DFT results

Formula	Symmetry	System	Functional	Remark	Result	experimental value
WReS2Se2	Pm	-	vdW-DF	-	DOS within ~0.4 eV of EF 0.396 states/eV per atom	-
ordered TiGe0.25Si1.75	C2	substitutional Zr on the Ti site (site 2 of 3), on 1 of 8 sublattice sites	WC	-	DOS within ~0.4 eV of EF 0.361 states/eV per atom	-
orthorhombic GeSe	-	two-dimensional crystal, 1 monolayer	PW91	-	IP 4.54 eV	GeSe (orthorhombic (GeS-type, Pnma)): ionisation energy 5.47 eV (photoemission)
(11-20)-oriented TiCuAl surface	P3m1	6.9-Å-thick slab	LDA	-	work function φ 3.60 eV	-
RhAl3	P4/mmm	-	rev-vdW-DF2	-	DOS within ~0.4 eV of EF 0.398 states/eV per atom	-
wurtzite CdO	-	-	MACE-MPA-0 (machine-learned potential)	-	cell volume per atom 17.0 Å³ per atom	CdO (Fm-3m): volume 12.94 Å³/atom (diffraction)
ScAlN2	P4/mmm	neutral Sc-on-Al antisite, 32-atom cell, from the pure elements	MACE-MPA-0 (machine-learned potential)	-	formation enthalpy -2.27 eV	-
MnNiTi2O6	R3	substitutional Au on the Ni site, on 1 of 4 sublattice sites	r2SCAN+rVV10	-	total magnetic moment per cell 13 μ_B; largest local spin magnetic moment μ_spin 3.972 μ_B	-
ThNi2P2	P4/nmm	-	MACE-MPA-0 (machine-learned potential)	-	E_f -1.03 eV/atom	-
ordered Mg0.25Cd0.25Zn0.5Te	P-4m2	neutral Te vacancy defect (next to 2 Mg and 2 Zn), 32-atom host supercell	PBEsol	-	calculated largest gap near EF 1.250 eV; calculated ε(lowest unoccupied) − ε(highest occupied) 1.250 eV	-
Na3SbO4	P2/c	substitutional N on the O site (5-fold site), with 12.5% nitrogen	PBE	-	total magnetic moment per cell 1 μ_B; largest local spin magnetic moment μ_spin 0.557 μ_B	-
ordered GaTe0.5Se0.5	P3m1	two-dimensional crystal, thickness of 3 layers	PBE+D3(BJ)	-	mean nearest-neighbour distance 2.514 Å; thickness d from the bottommost to the topmost atom 21.11 Å; average layer spacing d_avg 8.104 Å	-
(11-20)-oriented GeSb2Se4 surface	R-3m	3.8-Å-thick slab	r2SCAN	doubtful: it includes the strain energy of another functional's geometry	surface energy γ -0.19 J/m²	-
CdSn5S6	Pm	substitutional In on the Sn site (site 3 of 5), on 1 of 10 sublattice sites	rVV10	-	lattice constant a 6.000 Å; unit-cell edge length b 4.063 Å; unit-cell edge length c 12.36 Å; mean distance between the dopant and its 3 nearest neighbours 2.749 Å; atomic volume change ΔΩ/Ω0 -0.969 %	-
Mg2Cd4Te5S	Cm	-	r2SCAN	-	avg. distance from S to its 4 NNs 2.544 Å; avg. distance from Te to its 4 NNs 2.821 Å	-
SnCuO2	P4mm	two-dimensional crystal, thickness of 4 layers	LDA	doubtful	DOS within ~0.2 eV of EF 0.391 states/eV per atom	-
(11-20)-oriented TiWC surface	P3m1	6.0-Å-thick slab	PBE	-	DOS within ~0.2 eV of EF 0.913 states/eV per atom	-
(0001)-oriented beta-Si3N4 surface	-	7.3-Å-thick slab	r2SCAN+D4	-	calculated band gap 2.23 eV	bulk Si3N4 (amorphous): band gap 5.0 eV (stoichiometric)
(11-20)-oriented ordered Ta0.25Nb0.75N surface	P-6m2	7.4-Å-thick slab	PBE	doubtful: it includes the strain energy of another functional's geometry	surface energy γ 2.67 J/m²	-
OsPAs	Pmn21	-	PBE	-	calculated largest gap near EF 0.736 eV; calculated ε(lowest unoccupied) − ε(highest occupied) 0.736 eV	-
(001)-oriented MgHfTiO5 surface	C2/m	10.1-Å-thick slab	HSEsol	-	calculated band gap 3.33 eV	-
NaAgGeS3	P2_1	-	r2SCAN0	-	calculated band gap 3.58 eV	-
ordered Ta0.25Nb0.75Se2	P2/m	neutral Se vacancy defect (site 3 of 4), 24-atom cell, chemical potentials of the pure elements	r2SCAN	-	formation enthalpy 2.91 eV	-
Ca6As3Br2Cl	P31m	-	LDA	doubtful: it includes the strain energy of another functional's geometry	E_f -1.68 eV/atom	-
cochromite (CoCr2O4)	-	neutral Cr vacancy defect, 28-atom host supercell	r2SCAN	-	total magnetic moment per cell 6 μ_B; largest local spin magnetic moment μ_spin 2.826 μ_B	-
CoNi2Si6	Immm	-	r2SCAN+rVV10	-	cell volume per atom 12.6 Å³ per atom	-
TiAg	C2/m	-	PBE	-	crystal density 7.494 g/cm3; mean nearest-neighbour distance 2.809 Å; lattice constant a 10.49 Å; unit-cell edge length b 2.882 Å; unit-cell edge length c 5.136 Å; angle β between the conventional lattice vectors a and c 117.2 degrees	-
TiZrCN	R3m	-	PBEsol	-	DOS within ~0.4 eV of EF 0.294 states/eV per atom	-
GeSSe	P2/m	two-dimensional crystal, thickness of 5 layers	PBE+D3(BJ)	-	mean nearest-neighbour distance 2.473 Å	-
SnMgTiTe4	-	substitutional Bi on the Sn site in a sheet, on 1 of 4 sublattice sites	PBE	-	substitution energy 0.49 eV	-
(0001)-oriented corundum-type In2O3 surface	-	7.4-Å-thick slab	CHGNet 0.3.0+D3(BJ) (machine-learned potential)	-	surface energy γ 1.05 J/m²	-
(10-10)-oriented hexagonal Na3Bi surface	P6_3/mmc	14.0-Å-thick slab	LAK	doubtful: it includes the strain energy of another functional's geometry	surface energy γ 0.64 J/m²	-